Simulation summary

[optB88-vdW, Reuss's bound, as under hydrostatic pressure] crednerite MnCuO2: bulk modulus = 103 GPa; vs measured: bulk modulus = 116 GPa (monoclinic distorted delafossite, powder, synchrotron XRD in diamond anvil cell)
[PET-OMAD, Reuss's bound at 300 K, on a structure that the potential relaxed and DFT didn't] zincblende BP: bulk modulus = 155 GPa; vs measured: bulk modulus = 179 GPa (cubic zinc-blende, single crystal, 300 K, single-crystal synchrotron XRD in diamond anvil cell)
[BEEF-vdW] antifluorite Be2B: bulk modulus = 152 GPa; vs measured: bulk modulus = 124 GPa (298 K, adiabatic)
[r²SCAN+rVV10, Reuss's bound, as under hydrostatic pressure] alpha-quartz-type GaAsO4: bulk modulus = 39 GPa
[r2SCAN meta-GGA] CaRbF3 (Pm-3m): bulk modulus = 55 GPa; vs measured: bulk modulus = 50.33 GPa (cubic perovskite, 298 K, adiabatic, from single-crystal elastic constants, ultrasonic pulse)
[HSE06 hybrid DFT] rocksalt AgBr: bulk modulus = 38 GPa; vs measured: bulk modulus = 40.7 GPa (298 K, adiabatic)
[BLYP] RhAs3 (Im-3): bulk modulus = 95 GPa; vs measured: bulk modulus = 130 GPa (skutterudite)
[HSE06+D3] sinoite (Si2ON2): bulk modulus = 123 GPa
[r²SCANh, Reuss's bound, as under hydrostatic pressure] MgCaSi2O6 diopside: bulk modulus = 114 GPa; vs measured: bulk modulus = 108 GPa (diopside, single crystal, 298 K)
[r²SCAN, under hydrostatic pressure] geikielite (TiMgO3) (R-3): bulk modulus = 177 GPa; vs measured: bulk modulus = 161 GPa (single crystal, high-pressure single-crystal X-ray diffraction)
[PBE0] chalcopyrite ZnGeAs2 (I-42d): bulk modulus = 70 GPa
[r2SCAN meta-GGA] Mn2BaP2 (I4/mmm): bulk modulus = 56 GPa
[PET-MAD, Reuss's bound at 300 K, on a structure that the potential relaxed and DFT didn't] chalcopyrite GaCuS2: bulk modulus = 75 GPa; vs measured: bulk modulus = 96 GPa (chalcopyrite)
[vdW-DF2, under hydrostatic pressure] orthorhombic GaLaO3 (Pnma): bulk modulus = 133 GPa; vs measured: bulk modulus = 165 GPa (second-order Birch-Murnaghan fit to published V-P data)
[HSE06+D3] β-GaLiO2: bulk modulus = 102 GPa
[r2SCAN meta-GGA] spinel ZnFe2O4 (Fd-3m): bulk modulus = 183 GPa; vs measured: bulk modulus = 174 GPa (powder, synchrotron X-ray diffraction in He or Ne)
[PBE+D3, Reuss's bound, as under hydrostatic pressure] MnSiO3 clinopyroxene (remark: D3 may have made this false): bulk modulus = 70 GPa; vs measured: bulk modulus = 102 GPa (clinopyroxene P21/c)
[optB86b-vdW] Ti3GeC2 (P63/mmc): bulk modulus = 185 GPa; vs measured: bulk modulus = 186 GPa (300 K, ultrasonic pulse echo)
[MS2] Mg10Si3O18H4 (Pnn2): bulk modulus = 152 GPa; vs measured: Mg10Si3O18H4 (superhydrous phase B, Pnnm): bulk modulus = 132.2 GPa (300 K, Birch-Murnaghan fit, pressure derivative fixed at 5.8, in situ X-ray diffraction)
[DFT (PBEsol)] AlB2-type TaB2 (P6/mmm): bulk modulus = 320 GPa; vs measured: bulk modulus = 336.3 GPa (AlB2-type hexagonal, powder, equation of state from high-pressure X-ray diffraction)
[HSE06+D3] cubic BaF2: bulk modulus = 62 GPa; vs measured: bulk modulus = 56.82 GPa (298 K, isothermal)
[r²SCAN, Reuss's bound at 300 K] cubic CaF2: bulk modulus = 83 GPa; vs measured: bulk modulus = 83 GPa (fluorite)
[HSE06, Reuss's bound, as under hydrostatic pressure] huntite-type YAl3B4O12: bulk modulus = 194 GPa
[AFQMC, under hydrostatic pressure] calcite CaCO3 (R-3c), using the r²SCAN-relaxed structure (remark: in a supercell of 10 atoms, carried to the infinite crystal by the RPA): bulk modulus = 74 GPa; vs measured: bulk modulus = 74.7 GPa (adiabatic)